[HSEsol] CdSiP2 (space group I-42d): TD = 401 K [experiment: Debye temperature 282 K (chalcopyrite)]
[HSE06+D3] K (space group Im-3m): TD = 108 K [experiment: Debye temperature 91 K (compiled low-temperature limit)]
[HSEsol] V2CAs MAX phase: TD = 694 K [experiment: Debye temperature 444 K (211 MAX phase, calorimetric)]
[B3LYP] zinc-blende ZnTe: TD = 225 K [experiment: Debye temperature 223 K]
[B3LYP] NiO (nickel oxide) (space group Fm-3m, no. 225): TD = 614 K [experiment: Debye temperature 595 K (single crystal, calorimetric, low-temperature specific heat)]
[HSEsol] huntite-type YAB: TD = 788 K [experiment: Debye temperature 820 K (calorimetric, approximate, from specific heat at 1.5-25 K)]
[HSE06+D3] rutile CrO2 (space group P42/mnm): TD = 833 K
[r2SCANh] corundum-type vanadium sesquioxide (space group R-3c, no. 167): TD = 697 K [experiment: Debye temperature 625.2 K (α-Al2O3 type (trigonal), single crystal, 298 K, from elastic constants, from Hill average moduli, ultrasonic pulse)]
[HSEsol] Ti2GeC MAX phase: TD = 655 K [experiment: Debye temperature 728 K (211 MAX phase, from elastic constants)]
[HSE06+D3] fcc calcium: TD = 244 K [experiment: Debye temperature 230 K (fcc, 298 K, calorimetric)]
[r2SCANh] Mn3Sn (space group P63/mmc, no. 194): TD = 314 K
[r2SCANh] diamond-cubic Ge (space group Fd-3m): TD = 383 K [experiment: Debye temperature 374 K (compiled low-temperature limit)]
[HSE06+D3] naquite (iron monosilicide): TD = 704 K [experiment: Debye temperature 680 K (single crystal, from elastic constants, from measured low-temperature elastic constants)]
[HSEsol] PtAs2 (space group Pa-3): TD = 403 K [experiment: Debye temperature 325 K (approximate)]
[B3LYP] La2O2(SO4) (lanthanum oxysulfate) (space group C2/c, no. 15): TD = 372 K [experiment: Debye temperature 360 K (powder, calorimetric, common value for Y, La and Eu compounds, +/-50 K, heat-pulse calorimetry)]
[B3LYP] BiCuOSe (space group P4/nmm): TD = 190 K [experiment: Debye temperature 243 K (298 K, from elastic constants)]